First-principles data

Crystal; Space group; System; Method; Remark; Theoretical min. direct gap [eV]; measured
rhombohedral GeTe; -; ε_biax = -2.4% in the (0001) plane, all other strains zero; DFT (LDA); doubtful: the gap is so narrow that the bands may be crossed or inverted; 0.294; -
α-Si3N4; P31c; -1% biaxial strain in the (0001) plane; HSE06@PBE; -; 6.358; unstrained Si3N4 (P31c): optical gap = 5.6 eV (powder, diffuse reflectance edge)
h-MgO; -; uniaxial [0001] strain of +1.5%; GW (G0W0@PBE); -; 5.368; unstrained MgO (magnesia, Fm-3m): band gap = 7.8 eV
orthorhombic WMo3S6Se2; Pmm2, orthorhombic; +3.6% [100]/[001] shear strain; PBE+D3(BJ); -; 1.214; -